[PBEsol+DMFT] tetragonal ZrVCN (P4/nmm, no. 129), at the lattice parameters of VTiCN: computed Eg = 0.0 eV
[r²SCANh] monoclinic TiSrF5 (C2/c, no. 15), at 1.5 GPa: computed Eg = 2.3 eV
[vdW-DF2] tetragonal AlGaY2C (P4/mmm, no. 123): computed Eg = 0.0 eV
[GGA-PBEsol] chalcostibite copper antimony disulfide (Pnma, no. 62), at 8 GPa: computed Eg = 0.5 eV [measured: CuSbS2 (Pnma) at ambient pressure: band gap 1.5 eV (approximate)]
[HSE06+D3(BJ)] β-vanadium pentoxide (P2_1/m, no. 11): computed Eg = 2.9 eV [measured: V2O5 (Pmmn): band gap 2.2 eV (indirect)]
[HSE06 hybrid DFT] SrBaMgPAs (Cmc21): computed Eg = 1.6 eV
[GLLB-SC] tetragonal CHN: computed Eg = 10.5 eV
[evGW0@r²SCAN] tetragonal GaBP2 (P-4m2, no. 115), at 8 GPa: computed Eg = 1.2 eV
[HSE06 hybrid DFT] γ-TiCu (P4/nmm), -2.4% biaxial strain in the (100) plane: computed Eg = 0.0 eV
[DD-r²SCANH] BiGaO3 (Pcca), +2.4% uniaxial strain along [001]: computed Eg = 3.8 eV
[r²SCAN+D3(BJ)] Zr2SSeTe2 (P3m1), on the lattice of Mo2SSeTe2: computed Eg = 0.0 eV
[optB88-vdW] ZrMo2O8 (Pmn21), +2% uniaxial strain along [010], other dimensions held: computed Eg = 3.2 eV
[HSE06 hybrid DFT] tetragonal cadmium chloride (I-42d, no. 122): computed Eg = 4.3 eV [measured: CdCl2 (phase not stated): band gap 6.7 eV (35 K, approximate, onset of interband transition above exciton peak, reflectance)]
[optB86b-vdW] Ir (Cmcm): computed Eg = 0.0 eV [measured: Ir (phase not stated): band gap 0 eV (metallic, no gap)]
[r2SCAN meta-GGA] RbYS2 (P63/mmc): computed Eg = 2.8 eV [measured: RbYS2 (R-3m): band gap 4.04 eV (doped, band edge in photoluminescence excitation)]
[r²SCAN+rVV10] tetragonal PbCs2ClI5 (I4mm, no. 107): computed Eg = 0.0 eV
[HSE06 hybrid DFT] orthorhombic NbTi3C3N (Amm2, no. 38): computed Eg = 0.0 eV
[HISS] monoclinic B2Al2NP3 (C2, no. 5): computed Eg = 1.3 eV
[rMS-RPBEl] Zn5S2SeTe2 (R3m): computed Eg = 0.7 eV
[DSH] tetragonal InNaSe2 (I-42d, no. 122): computed Eg = 3.1 eV
[HSE06 hybrid DFT] tetragonal CuTiHf (I4mm, no. 107), -1.5% uniaxial strain parallel to [100]: computed Eg = 0.0 eV
[DD-PBE0] monoclinic potassium sodium niobate (Pm, no. 6), biaxial ε∥ = -2.25%, (001) plane: computed Eg = 3.7 eV
[DSH] K2SrTa2O7 (I4/mmm): computed Eg = 5.1 eV [measured: optical gap 3.8 eV (roughly, at an unstated temperature, by diffuse reflectance, on a powder)]
[LAK] PdAl2 (Fm-3m), +2.4% biaxial strain in the (001) plane: computed Eg = 0.0 eV
[rev-vdW-DF2] Mo2SSe3 (P-1): computed Eg = 0.0 eV
[HSE06+D3(BJ)] rhombohedral cadmium germanium nitride (R3m, no. 160): computed Eg = 0.0 eV
[SCAN] orthorhombic GaMg2Ge (Amm2, no. 38): computed Eg = 0.0 eV
[DSH] tetragonal tungsten trioxide (P4/ncc, no. 130): computed Eg = 3.0 eV [measured: WO3 (P21/c): band gap 2.6 eV (bulk)]
[GGA-PBEsol] orthorhombic magnesium selenate (Pmn2_1, no. 31): computed Eg = 3.2 eV
[r²SCAN0] rhombohedral AlAu2NaF6 (R-3, no. 148), at the lattice parameters of NaAg2AlF6: computed Eg = 3.4 eV
[MN15-L] Sc2ZrN3 (Immm), -0.5% uniaxial strain along [010]: computed Eg = 0.0 eV
[HSE06 hybrid DFT] hexagonal lead telluride (P6_3/mmc, no. 194), biaxial ε∥ = +2.4%, (11-20) plane: computed Eg = 0.5 eV [measured: unstrained PbTe (Fm-3m): band gap 0.31 eV (direct)]